When a sheet of BP (boron phosphide) is calculated with HSE06 hybrid DFT, the ionisation energy is 5.44 eV.

We ran HSE06 hybrid DFT on a sheet of α-gallium germanium telluride (1 layer) and found that its ionisation energy is 5.36 eV.

In the lab, the (110) surface of ZnSe (F-43m) shows an ionisation energy of 6.82 eV ((110) face, photothreshold). When zinc-blende ZnSe(110) (F-43m) (5.9 Å film) is calculated with revPBE, the ionisation energy is 5.47 eV.

We ran LAK on a (0001) slab of lonsdaleite (carbon) (10.4 Å film, hydrogen-capped) and found that its ionisation energy is 3.36 eV.

We ran WC on Mg2ZnO3(10-10) (P-3m1) (10.3 Å film) and found that its ionisation energy is 3.81 eV.

When a sheet of CrPS4 (chromium thiophosphate) (C2/m) (2 layers) is calculated with r²SCAN+rVV10, the ionisation energy is 6.10 eV.

As measured, GaN (P63mc) has an ionisation energy of 7.5 eV (p-type; sum of electron affinity and band gap). We ran HSE06@PBE on the (110) surface of zinc-blende GaN (F-43m) (6.4 Å film) and found that its ionisation energy is 6.67 eV.

When a sheet of InGaSe2 (P3m1) (3 layers) is calculated with rev-vdW-DF2 (remark: doubtful), the ionisation energy is 5.84 eV.

We ran DFT (PBEsol) on SrAgSF(100) (P4/nmm) (4.0 Å film) and found that its ionisation energy is 4.62 eV.

When the (100) surface of InGa2N3 (Cmc21) (9.9 Å film) is calculated with TPSS, the ionisation energy is 6.01 eV.

We ran MS2 on BC2N(110) (P2221) (12.8 Å film) and found that its ionisation energy is 5.60 eV.

When P incorporated on the S sublattice in a sheet of InS (indium monosulfide) (5.56% P) is calculated with DFT (PBEsol), the ionisation energy is 6.05 eV.

We ran HSE06@PBE on a sheet of Mo2S3Se (P21/m) (1 layer) (remark: doubtful) and found that its ionisation energy is 6.10 eV.

In the lab, KCl (Fm-3m) shows an ionisation energy of 8.6 eV (slow-electron absorption). We ran AM05 on rock-salt potassium chloride(001) (Fm-3m) (18.7 Å film) and found that its ionisation energy is 6.17 eV.

When MgZnSe2(11-20) (P3m1) (8.2 Å film) is calculated with DFT (PBEsol), the ionisation energy is 6.06 eV.

When a sheet of HfZrS4 (C2/m) (1 layer) is calculated with DFT-LDA, the ionisation energy is 6.34 eV.

We ran PBE+D3(BJ) on the (0001) surface of α-quartz GeO2 (P3121) (11.6 Å film) and found that its ionisation energy is 8.22 eV.

When hexagonal yttrium oxide(11-20) (P-3m1) (5.5 Å film) is calculated with DFT-LDA, the ionisation energy is 4.21 eV.

We ran DFT (PBE) on a (001) film of OsSe2 (osmium diselenide) (about 9 Å thick, with Te for the outermost Se) and found that its ionisation energy is 4.45 eV.

We ran rev-vdW-DF2 on TaNO(001) (C2/m) (6.4 Å film) and found that its ionisation energy is 6.25 eV.

When In4GaAs2Sb3(11-20) (R3m) (4.4 Å film) is calculated with r2SCAN meta-GGA, the ionisation energy is 5.11 eV.

When a sheet of PtTe2 (platinum ditelluride) is calculated with r2SCAN meta-GGA, the ionisation energy is 5.00 eV.

When a (100) film of GaAlN2 (about 10 Å thick ({11-20} on the underlying hexagonal axes)) is calculated with DFT (PBE), the ionisation energy is 5.85 eV.

We ran DFT-LDA on a sheet of BiSbSeTe2 (C2/m) (2 layers) and found that its ionisation energy is 4.99 eV.

When CdZnSSe(11-20) (P3m1) (8.2 Å film) is calculated with DFT (PBEsol), the ionisation energy is 5.91 eV.

When norsethite BaMgC2O6(11-20) (R-3m) (10.1 Å film) is calculated with r2SCAN meta-GGA, the ionisation energy is 6.87 eV.

When the (11-20) surface of MgCd2ZnO4 (P3m1) (6.8 Å film) is calculated with DFT (PBEsol), the ionisation energy is 5.64 eV.

When CsLi2Cl3(110) (Cmcm) (21.9 Å film) is calculated with MS2, the ionisation energy is 7.19 eV.

We ran LAK on CdZnS2(11-20) (R3m) (8.0 Å film) and found that its ionisation energy is 6.45 eV.

When the (11-20) surface of CaZn2As2 (P-3m1) (6.3 Å film) is calculated with DFT (PBE), the ionisation energy is 4.23 eV.

We ran RPBE on BAlN2(010) (Pmn21) (15.1 Å film) and found that its ionisation energy is 4.58 eV.

When the (110) surface of beta-Y2Si2O7 (C2/m) (10.7 Å film) is calculated with HSE03, the ionisation energy is 7.25 eV.